Computed values

In the lab, Bi2Te3 (R-3m) shows a band gap of 0.15 eV (rhombohedral tetradymite, spectroscopy). Calculations on Bi2Te3 (R-3m) with GW (G₀W₀@PBE) yield a theoretical band gap of 0.47 eV.
With PBE+D3(BJ), we obtain for GeC (#166) (at 1.5 gigapascals) an electron effective mass of 0.26 m_0.